First-principles data

Formula; Symmetry; Functional; Mean atomic volume [A^3/atom]; measured
α-silver aluminate; -; PET-MAD-S 1.6 (machine-learned potential); 11.0; AgAlO2 (P63/mmc): volume 11.09 Å³/atom (diffraction)
TaNbCo3Ga; P-6m2, #187; AM05; 12.7; -